First-principles data

orthorhombic ordered Hg0.5Zn0.5S (space group Pna2_1) by hybrid DFT (HSE06) -> theoretical smallest direct gap 1.708 eV
monoclinic potassium cyanide (KCN) (space group Cc), (010) surface, t_film = 4.4 Å by DFT (LDA) -> theoretical smallest direct gap 5.504 eV
alpha-gallium sesquioxide, (0001) surface, t_film = 6.7 Å by HSE06@PBE -> theoretical smallest direct gap 4.810 eV [experimental value: bulk Ga2O3 (α (corundum), R-3c): smallest direct gap = 5.3 eV]
CdHgS2 (space group P-4m2), (100) surface, 18.6 Å film by hybrid DFT (HSE06) -> theoretical smallest direct gap 1.506 eV
Rb2CuVS4 (space group Fddd), (010) surface, 13.2 Å film by hybrid DFT (HSE06) -> theoretical smallest direct gap 2.035 eV
monoclinic yttrium copper oxide (Y2Cu2O5) (space group C2/m), (010) surface, t_film = 3.9 Å by DFT (r2SCAN) -> theoretical smallest direct gap 0.257 eV
GeBi2Se4 (space group R-3m), sheet, 2 layers by HSE12 -> theoretical smallest direct gap 1.137 eV
rhombohedral bismuth gallium oxide (BiGaO3) (space group R-3), (11-20) surface, t_film = 7.8 Å by HISS -> theoretical smallest direct gap 4.641 eV
tetragonal Ba2 I2 Mg1 S2 (space group I4/mmm), (100) surface, t_film = 12.4 Å by hybrid DFT (HSE06) -> theoretical smallest direct gap 3.358 eV
rhombohedral Hg3 Mg1 S3 Se1 (space group R3m) by HISS+SOC -> theoretical smallest direct gap 0.700 eV
monoclinic ordered MoSe0.5Te1.5 (space group Cm), 2D sheet, number of layers: 3 by HISS -> theoretical smallest direct gap 0.995 eV, hole mass (harmonic mean over directions) 0.568 m_e
orthorhombic tin platinum oxide (SnPtO4) (space group Cmmm), (100) surface, t_film = 16.3 Å by hybrid DFT (HSE06) -> theoretical smallest direct gap 1.139 eV
monoclinic S2 Se4 Zr3 (space group C2/m) by HSE06+D3(BJ) -> theoretical smallest direct gap 1.166 eV, hole mass (harmonic mean over directions) 0.471 m_e
hexagonal yttrium sesquioxide (space group P-3m1) by DFT-PBEsol -> theoretical smallest direct gap 4.550 eV [experimental value: Y2O3 (cubic, Ia-3): band gap = 5.6 eV]
monoclinic As1 P1 (space group P2_1/m), 2D sheet, number of layers: 2 by optB86b-vdW -> theoretical smallest direct gap 1.039 eV [experimental value: bulk As1 P1 (alloy, Cmce): band gap = 0.23 eV (FTIR absorption)]
trigonal Al1 In3 N3 P1 (space group P3m1), (11-20) surface, t_film = 5.3 Å by DFT (r2SCAN) -> theoretical smallest direct gap 0.886 eV